Simulation summary

Within DFT-HSE06, PbHfCl6 [Amm2] is found to have a calculated band gap of 2.6 eV.
MgRu4Sn3 [Im-3m] was studied in DFT-r2SCAN, where its density equals 10.24 g/cm³, its energy above competing phases equals -17 meV/atom, its cohesive energy equals 4.75 eV/atom and its states at Fermi level equals 0.32 per eV per atom.
Within DFT-r2SCAN, BaCaTc2O6 [Cmcm] is found to have a density of 6.25 g/cm³, an energy above competing phases of 51 meV/atom and a cohesive energy of 5.74 eV/atom.
RbInSiSe4 [I-4] was studied in DFT-HSE06, where its calculated band gap equals 2.9 eV.
LiMnCl3 [R3c] was studied in r2SCAN+U, where its volume equals 20 Å³/atom.
LuZn2 [Fd-3m] was studied in DFT-r2SCAN, where its density equals 9.51 g/cm³, its energy above competing phases equals 55 meV/atom, its cohesive energy equals 2.79 eV/atom and its states at Fermi level equals 0.55 per eV per atom.
Within DFT-PBE, Sn2O2F9 [Immm] is found to have a largest atomic moment of 0.29 μB, a magnetisation of 0.06 T and a lead of parallel spins over the best other order of 0.0 meV per magnetic atom.
In the lab, HgGa2S4 (I-4) shows a volume of 22.21 Å³/atom (diffraction). defect chalcopyrite HgGa2S4 [I-4] was studied in DFT-r2SCAN, where its volume equals 23 Å³/atom.
Experiment gives BiCdO2I (alloy, I4/mmm) a band gap of 2.52 eV (nanostructure, optical absorption edge). Within G0W0 with spin-orbit coupling, BiCdO2I [Cmcm] is found to have a calculated band gap of 2.7 eV.
BeGaAsTe [P-421m] was studied in DFT-r2SCAN, where its energy of formation equals -0.4 eV/atom.
Within r2SCAN+U with independent particles and HSE06's gap, where absorption reaches 1 per μm, NaMgFeF6 [P-31c] (gap: HSE06, wavelength: 589, thickness: 500) is found to have a photon energy at which absorption reaches 1 per μm of 5.63 eV.
KRuF4 [P21/c] was studied in DFT-r2SCAN, where its energy of formation equals -2.3 eV/atom.